Simulation summary

HSE06 hybrid DFT predicts that monoclinic Cd$_{2}$SbAsS$_{4}$Br$_{2}$ (space group No. 8) has a computed VBM–CBM gap of 1.91 eV. HSEsol predicts that cubic Ag$_{2}$AuIn (space group No. 216) has a computed VBM–CBM gap of 0.00 eV. HSE12s predicts that NbPtSi2 (space group P4/nmm) has a computed VBM–CBM gap of 0.00 eV. optB86b-vdW predicts that monoclinic HfPt (space group No. 11) has a computed VBM–CBM gap of 0.00 eV. GGA-PBEsol gives Ta2NbPt (space group Fm-3m) a computed VBM–CBM gap of 0.00 eV. DD-RSH-CAM gives SnO2 (space group I-4) a computed VBM–CBM gap of 6.60 eV. When SnO2 (rutile, P42/mnm) is measured, the band gap is 3.8 eV (powder, UV-vis-NIR diffuse reflectance). DD-r2SCANH predicts that tetragonal Cs$_{2}$Ca$_{2}$AsSb (space group No. 99) has a computed VBM–CBM gap of 2.69 eV. r2SCAN meta-GGA predicts that orthorhombic zinc metagermanate (ZnGeO$_{3}$) (space group No. 38) has a computed VBM–CBM gap of 2.03 eV. HISS gives In2AlNP2 (space group I-4m2) a computed VBM–CBM gap of 1.20 eV. HSE06 hybrid DFT predicts that Na3TeF (space group Pm-3m) (-2.4% biaxial strain in the (001) plane, other dimensions held) has a computed VBM–CBM gap of 3.33 eV. HSE06 hybrid DFT predicts that LiFeZr2O6 (space group R3) has a computed VBM–CBM gap of 3.85 eV. r2SCAN meta-GGA gives monoclinic ZrMo$_{2}$Se$_{8}$ (space group No. 12) a computed VBM–CBM gap of 0.00 eV. HSE06 hybrid DFT gives CaZn2GaAl (space group F222) a computed VBM–CBM gap of 0.00 eV. PBEsol+SOC gives tetragonal NbW$_{2}$Pt$_{3}$ (space group No. 123) a computed VBM–CBM gap of 0.00 eV. LDA (VWN) gives tetragonal gallium vanadate (GaVO$_{4}$) (space group No. 82) a computed VBM–CBM gap of 3.38 eV. r2SCAN meta-GGA gives NaLiCa2SbP (space group Pm) a computed VBM–CBM gap of 1.52 eV.